| Formula | Symmetry | System | Method | Remark | Result | measured |
|---|---|---|---|---|---|---|
| KCl | - | (110)-cut slab, ~9 Å thick, outermost K replaced by Na | HSE06@PBE | - | VBM depth below vacuum 7.37 eV | - |
| rhombohedral Al5P2As3 | R3m, rhombohedral | Si substituting for Al (site 3 of 5), 1-in-15 replacement | r2SCAN meta-GGA | - | energy of substitution 2.17 eV | - |
| orthorhombic HCu2PO5 | Pnnm, orthorhombic | - | DFT-LDA | doubtful: it includes the strain energy of another functional's geometry | enthalpy of formation -1.47 eV per atom | formation enthalpy = -1384 kJ/mol (powder, 298.15 K, acid-solution calorimetry in 5 N HCl) |
| orthorhombic Na2KCl3 | Immm, orthorhombic | - | WC | without LO-TO splitting | highest-frequency Γ mode without LO–TO splitting 211 1/cm | - |